{"formula": "tetragonal CoPt₈", "sg": "I4/mmm, #139", "case": "under 10 GPa", "xc": "DFT (PBEsol)", "volume [Å³ per atom]": 14.2}
{"formula": "trigonal platinum monoboride (PtB)", "sg": "P3̄m1, #164", "xc": "MS0", "volume [Å³ per atom]": 11.3, "observed": "PtB (P63/mmc): volume = 9.91 Å³/atom (diffraction)"}
{"formula": "hexagonal Y₃PtAl₃Sn₂", "sg": "P6̄2m, #189", "case": "at the lattice parameters of Y₃CoAl₃Sn₂", "xc": "r2SCAN meta-GGA", "resistivity at 300 K [μΩ cm]": 56.1}
{"formula": "tetragonal EuTi₂Ir₂", "sg": "I4/mmm, #139", "xc": "PET-OMat-S (machine-learned potential)", "shear modulus (Hill average) [GPa]": 40.68, "Young's modulus (Hill average) [GPa]": 110.1, "elastic constant C11 [GPa]": 176.1, "elastic constant C12 [GPa]": 110.6, "elastic constant C13 [GPa]": 94.88, "elastic constant C33 [GPa]": 174.8}
{"formula": "MoPt", "sg": "Pmma", "case": "-0.8% biaxial strain in the (010) plane", "xc": "MEAM (force field)", "remark": "without LO-TO splitting", "highest zone-center phonon frequency [cm⁻¹]": 356}
{"formula": "trigonal AuBiAs", "sg": "P3m1, #156", "xc": "SevenNet-l3i5 (machine-learned potential)", "elastic constant C11 [GPa]": 87.94, "elastic constant C12 [GPa]": 65.29, "elastic constant C13 [GPa]": 57.15, "elastic constant C33 [GPa]": 66.16, "elastic constant C44 [GPa]": -28.45}
{"formula": "trigonal CsPbBiBr₆", "sg": "P312, #149", "xc": "HSE06 hybrid DFT", "calculated smallest direct gap [eV]": 3.953}
{"formula": "hexagonal AuAl₆Si₂", "sg": "P6̄2m, #189", "xc": "HSE06 hybrid DFT", "remark": "doubtful: it includes the strain energy of another functional's geometry", "formation energy [eV per atom]": -0.03}
{"formula": "rhombohedral lithium azide (LiN₃)", "sg": "R3̄m, #166", "xc": "DD-PBE0", "calculated smallest direct gap [eV]": 7.376}
{"formula": "orthorhombic Pb₃CdTe₄", "sg": "Pmmm, #47", "case": "biaxial ε∥ = -1%, (001) plane", "xc": "r2SCAN meta-GGA", "lowest optical phonon at the zone centre (negative if imaginary) [cm⁻¹]": -32.51}
{"formula": "hexagonal Mn₂Ge", "sg": "P6₃/mmc, #194", "case": "biaxial ε∥ = +0.5%, (0001) plane", "xc": "HSE06 hybrid DFT", "remark": "doubtful", "lowest optical phonon at the zone centre (negative if imaginary) [cm⁻¹]": 68.85}
{"formula": "rhombohedral Zr₂SbS", "sg": "R3m, #160", "xc": "OFR2", "formation energy [eV per atom]": -1.19}
{"formula": "orthorhombic SnSi₅", "sg": "Cmc2₁, #36", "xc": "DFT-LDA", "formation energy [eV per atom]": 0.18}
{"formula": "NbReMo2Se8", "sg": "Pmm2", "case": "-1.5% biaxial strain in the (010) plane", "xc": "r²SCAN+rVV10", "density of states within about 0.4 eV of the Fermi level [states/eV per atom]": 0.419, "energy relative to the unstrained cell [meV/atom]": 5.975, "mean in-plane stress, positive in tension [GPa]": -3.016}
{"formula": "BaCa3Be2N4", "sg": "Amm2", "xc": "DFT (PBEsol)", "longitudinal speed of sound in a polycrystal [km/s]": 5.710, "transverse speed of sound in a polycrystal [km/s]": 2.802, "elastic Debye temperature [K]": 373.9}
{"formula": "TiRuIr6", "sg": "P4/mmm", "xc": "MACE-MPA-0 (machine-learned potential)", "volume [Å³ per atom]": 14.4}